Calculated properties

When BaFe2ZrO6 in P4/mmm is calculated with r²SCAN, the magnetic moment is 0.79 μ_B/atom.

We ran WC on tetragonal cesium nickel oxide (Cs2NiO2) in I4/mmm (using the Rb2NiO2 cell parameters) and found that its magnetic moment is 0.40 μ_B/atom.

When MnFeCo2 in P4mm (-1% uniaxial strain along [100]) is calculated with GGA-PBEsol (remark: doubtful), the magnetic moment is 0.59 μ_B/atom.

When monoclinic zirconium vanadium chromium nitride (Zr4VCr2N7) in C2/m is calculated with PW91, the magnetic moment is 0.52 μ_B/atom.

Experimentally, Ni (Fm-3m) has a saturation moment per atom of 0.6 μB (bulk value). We ran GGA-PBEsol on hcp Ni in P63/mmc and found that its magnetic moment is 0.64 μ_B/atom.

We ran r²SCAN on monoclinic lithium iron titanium oxide (Li5FeTi6O16) in Pm and found that its magnetic moment is 0.18 μ_B/atom.

We ran GGA-PBEsol on orthorhombic zirconium titanium chromium nitride (Zr2Ti2CrN5) in Immm (uniaxial [100] strain of +4.5%, laterally clamped) and found that its magnetic moment is 0.28 μ_B/atom.

We ran LDA on VSn3S8 in P2/m and found that its magnetic moment is 0.06 μ_B/atom.

We ran PBE+D3(BJ) on monoclinic chromous fluoride (CrF2) in P2_1/c (ε_biax = -1.2% in the (100) plane) and found that its magnetic moment is 1.33 μ_B/atom.

When hexagonal manganese monoselenide (MnSe) in P6_3/mmc (under uniaxial strain of +1% in the [0001] direction) is calculated with GGA-PBE, the magnetic moment is 0.00 μ_B/atom.

We ran GGA-PBE on tetragonal tantalum manganese boride (Ta3Mn5B2) in P4/mbm and found that its magnetic moment is 0.35 μ_B/atom.

When orthorhombic titanium tantalum oxide (TiTaO4) in Cmmm (pressurized to 10 GPa) is calculated with WC, the magnetic moment is 0.00 μ_B/atom.

Measurements on unstrained YFe3 (R-3m) find a saturation moment per atom of 1.25 μB. When rhombohedral intermetallic YFe3 in R-3m (ε_biax = +1.6% in the (0001) plane) is calculated with GGA-PBE, the magnetic moment is 1.45 μ_B/atom.

Measurements on PtMnSb (F-43m) find a saturation moment per atom of 1.32 μB (ground state). We ran GGA-PBE on tetragonal platinum manganese antimonide (PtMnSb) in I-4m2 (remark: not the ground state) and found that its magnetic moment is 0.00 μ_B/atom.

When Pd3Fe (Pm-3m) is measured, the saturation moment per atom is 1.147 μB (experimental moment per unit cell). We ran r²SCAN on L12 Pd3Fe and found that its magnetic moment is 1.11 μ_B/atom.

When orthorhombic ruthenium iridium tantalum oxide (RuIr2TaO8) in Cmm2 is calculated with GGA-PBEsol, the magnetic moment is 0.02 μ_B/atom.